Computed values

At the GGA-PBEsol level, tetragonal barium strontium titanium oxide (Ba₂SrTi₃O₉) (space group P4mm, no. 99) (+1.2% (001) biaxial strain) shows a lattice constant a of 3.992 Å, a c of 11.87 Å, a theoretical density of 5.705 g/cc, a mean NN distance of 2.100 Å, a shortest bond length from Ti to its first coordination sphere of 1.834 Å and a distance from titanium to the furthest atom in its first coordination sphere of 2.129 Å.

According to GGA-PBEsol, cubic lithium oxide (space group Pn-3m, no. 224) has an electron effective mass m* of 0.54 m0.

According to SevenNet-l3i5+D3(BJ) (machine-learned potential), HfSiC2 (space group P63mc) has a cell volume per atom of 13.3 Å^3/atom.

According to HSE, trigonal ordered Sc₀.₅Ga₀.₅N (space group P3m1, no. 156) (using the AlGaN₂ cell parameters) has a calculated band-gap energy of 4.39 eV.

At the WC level, rhombohedral aluminum carbide (-1.5% (0001) biaxial strain) shows a cell volume per atom of 11.3 Å^3/atom. As measured, unstrained Al4C3 (R-3m) has a volume of 11.42 Å³/atom (diffraction).

At the CHGNet 0.3.0 (machine-learned potential) level, rhombohedral CoPdOSe (space group R3m, no. 160) (+0.75% uniaxial strain parallel to [0001]) shows a strain energy of 0.127 meV/atom and a uniaxial stress σ (positive in tension) of 0.332 GPa.

At the GGA-PBEsol level, hexagonal RbNi₄In₆ intermetallic (space group P-6m2, no. 187) shows a density of states N(E) averaged over approximately E_F ± 0.4 eV of 0.511 states/eV per atom.

According to DFT-LDA, tetragonal magnesium oxide (space group P4₂/mnm, no. 136) (using the ZnO cell parameters) has an elastic stiffness constant C33 of 227.3 GPa, an elastic stiffness constant C44 of 43.51 GPa and a Poisson's ratio (Voigt–Reuss–Hill average) of 0.367. Experimentally, unstrained MgO (rock salt, Fm-3m) has a Poisson's ratio of 0.185 (300 K, Hill average of single-crystal constants, ultrasonic pulse).

According to PET-OMAD-S (machine-learned potential), PtCu5 (space group Cmmm) (-1% uniaxial strain along [001]) has a cell volume per atom of 12.0 Å^3/atom.

According to r2SCAN+SOC, rhombohedral Sb (space group R-3m) (at 4 GPa) (remark: doubtful) has a density of states N(E) averaged over approximately E_F ± 0.2 eV of 0.141 states/eV per atom.

According to GGA-PBE, a nanosheet of iron telluride (remark: doubtful) has a density of states N(E) averaged over approximately E_F ± 0.2 eV of 0.520 states/eV per atom and a spin polarization P close to the Fermi level of 13.52 %.

According to PBE+D3(BJ), hexagonal WAsI (space group P-6m2, no. 187) has a cell volume per atom of 20.7 Å^3/atom.

At the PBE+D3(BJ) level, trigonal ordered Cd₀.₅Hg₀.₅S (space group P3m1, no. 156) shows a cell volume per atom of 25.7 Å^3/atom.

At the GGA-PBE level, spinel CoNi2S4 (space group Fd-3m) (-1.2% biaxial strain in the (001) plane) shows a density of states N(E) averaged over approximately E_F ± 0.4 eV of 0.500 states/eV per atom.

According to GGA-PBE, trigonal GaB₂N₂P (space group P3m1, no. 156) has an electron effective mass m* of 0.33 m0.

According to MS2, trigonal lead tin iodide (Pb₂SnI₆) (space group P3m1, no. 156) (+4.5% biaxial strain in (0001), no Poisson relaxation) has an electron effective mass m* of 0.46 m0.

According to GGA-PBEsol, Au2AgSn (space group P-6m2) has a density of states N(E) averaged over approximately E_F ± 0.2 eV of 0.499 states/eV per atom and an average Fermi velocity of 8.029 10⁵ m/s.

According to GGA-PBE, trigonal CoCu₅Sn₆ intermetallic (space group P-3m1, no. 164) has a cell volume per atom of 18.9 Å^3/atom.

At the GGA-PBEsol level, cubic ordered Si₀.₂₅Ge₀.₇₅C (space group P-43m, no. 215) (+2% uniaxial strain parallel to [001]) (remark: without LO-TO splitting) shows a highest-frequency Γ mode without LO–TO splitting of 769 1/cm.

According to DFT-LDA, wurtzite lithium chloride ([0001], [11-20] shear strain component = +1.5%) has a strain energy of 0.126 meV/atom and a shear stress τ of 0.145 GPa.

At the PET-MAD-S 1.6+D3(BJ) (machine-learned potential) level, tetragonal barium lead tin fluoride (Ba₂PbSnF₈) (space group P4mm, no. 99) shows an elastic stiffness constant C44 of 19.13 GPa.

According to PBE+D3, α-sodium aluminate (-2.4% (0001) biaxial strain) has a strain energy of 14.53 meV/atom and an average in-plane stress (σ_xx + σ_yy)/2 (tensile > 0) of -10.74 GPa.

At the PET-MAD-S 1.6 (machine-learned potential) level, monoclinic GeSi₂ (space group C2/m, no. 12) (+1.5% (001) biaxial strain) shows a softest optical mode frequency at q = 0 (negative if unstable) of 112.7 1/cm.

At the r2SCAN+rVV10 level, HfOS (space group P213) shows an electron effective mass m* of 0.91 m0.

According to DFT-LDA, SnGe3O8 (space group C2/m) has an average distance from the Ge site to its 6 nearest neighbors of 1.895 Å.

According to r²SCAN, orthorhombic AlB₂N₃ (space group Cmc2₁, no. 36) (-0.8% (010) biaxial strain) (remark: doubtful) has a harmonic mean of the directional hole effective masses of 1.048 m0.

At the r²SCAN level, hexagonal ordered NbS₁.₅Se₀.₅ (space group P-6m2, no. 187) (P-6m2 site ordering, fraction of unlike pairs = 15%) (remark: doubtful) shows a density of states N(E) averaged over approximately E_F ± 0.4 eV of 0.676 states/eV per atom.

According to LAK, orthorhombic Nb₃TaCN₃ (space group Pmm2, no. 25) (+1% uniaxial strain parallel to [001]) has a density of states N(E) averaged over approximately E_F ± 0.2 eV of 0.388 states/eV per atom, a strain energy of 1.503 meV/atom and a uniaxial stress σ (positive in tension) of 4.730 GPa.

At the GGA-PBE level, triclinic TeSe₅ (space group P1, no. 1) (-3% uniaxial strain parallel to [001]) shows a calculated band-gap energy of 0.43 eV.

At the r²SCAN level, tetragonal copper zinc zirconium selenide (Cu₂ZnZrSe₄) (space group I-42m, no. 121) shows an E_f of -0.77 eV/atom.

At the PW91 level, a nanosheet of MoNbS₃Se (under an in-plane biaxial strain of -0.5%) shows a density of states N(E) averaged over approximately E_F ± 0.2 eV of 0.599 states/eV per atom.

According to GGA-PBE, orthorhombic NbW₂Ga₆ intermetallic (space group C222, no. 21) (using the NbW₂Al₆ cell parameters) has a density of states N(E) averaged over approximately E_F ± 0.2 eV of 0.661 states/eV per atom.